Computed values

crystal  symmetry  method  magnetic moment [μB/atom]  observed
K3Ag2ZnF9  C2/m  DFT (r2SCAN)  0.0  -
Ba4SrIr  C2/c  DFT (r2SCAN)  0.1  -
Li4PaU3S8  R-3m  DFT (r2SCAN)  0.0  -
Mn3NbO8  Cc  r2SCAN+U  0.0  -
C26H28CoN6O8  P-1  r2SCAN+rVV10  0.0  -
Tl2Cu(SO4)2·6H2O  P21/c  DFT (r2SCAN)  0.0  -
C15 UIr2  -  DFT (r2SCAN)  0.7  -
Ni5Rh4  I4/mmm  DFT (r2SCAN)  0.9  -
Ti3Mn2Al  P4/mmm  DFT (r2SCAN)  0.0  -
Ti4TaZn5  P4/mmm  DFT (r2SCAN)  0.0  -
Na5Mo2F13  C2/m  r2SCAN+U  0.0  -
Mn3NiAl4  P4/mmm  DFT (r2SCAN)  0.4  -
La2MnScS5  Cmc21  DFT (r2SCAN)  0.0  -
AgGeSeS2  C2/m  r2SCAN+rVV10  0.1  -
Ca2PuZrN4  P2/m  DFT (r2SCAN)  0.0  -
CoNb2Se6  C2/m  r2SCAN+rVV10  0.0  -
MnFeNi6  P4/mmm  DFT (r2SCAN)  1.4  -
CoAuTe4  P2/m  r2SCAN+rVV10  0.0  -
Li2CuO2  Immm  r2SCAN+U  0.0  saturation moment per atom = 0.198 μB (single crystal, in a saturating field, 1.45 K, pulsed-field magnetization to 60 T)
Li2Ti2RhIrGa2  P-4m2  DFT (r2SCAN)  0.2  -
Y5Sb3  P63/mcm  r2SCAN+rVV10  0.2  -
SrGaTcO5  C2/c  DFT (r2SCAN)  0.0  -
Ac3NiGa2O9  P-3m1  r2SCAN+U  0.1  -
alluaudite NaMnFe2(PO4)3  -  r2SCAN+U  0.0  -